First-principles data

AM05 run on chalcopyrite CuInSe2 in I-42d finished: atomic volume = 24.3 Å³/atom; vs experiment: volume = 24.29 Å³/atom (diffraction)
vdW-DF2 run on InTe in Fm-3m, no. 225 finished: heat of formation = -0.32 eV atom⁻¹; vs experiment: InTe (I4/mcm): formation enthalpy = -17.2 kcal/mol, or -0.373 eV/atom (298 K)
PET-OMATPES (a learned potential that was trained on r2SCAN), at its own relaxed structure and not DFT's run on rocksalt TaN finished: atomic volume = 10.7 Å³/atom; vs experiment: TaN (P6/mmm): volume = 11.28 Å³/atom (diffraction)
HSE06+D3 run on ZrSiS in P4/nmm (remark: without LO-TO splitting) finished: highest-frequency Γ mode without LO–TO splitting = 372 cm⁻¹; vs experiment: highest zone-centre phonon = 347 cm⁻¹ (tetragonal PbFCl-type, single crystal, 300 K, Raman spectroscopy)
HSE06+D3 run on LiF finished: ε_s = 8.1; vs experiment: static permittivity = 8.9
r2SCAN, Reuss's bound, as under hydrostatic pressure run on InVO4 in Cmcm finished: bulk modulus K = 81 GPa; vs experiment: bulk modulus = 69 GPa (CrVO4-type)
BEEF-vdW run on V2GeC in P63/mmc, no. 194 finished: single-crystal elastic constant C33 = 279 GPa, single-crystal elastic constant C44 = 142 GPa, single-crystal elastic constant C66 = 84.7 GPa
GGA-PBEsol run on cubic CrN finished: atomic volume = 8.4 Å³/atom; vs experiment: volume = 8.92 Å³/atom (diffraction)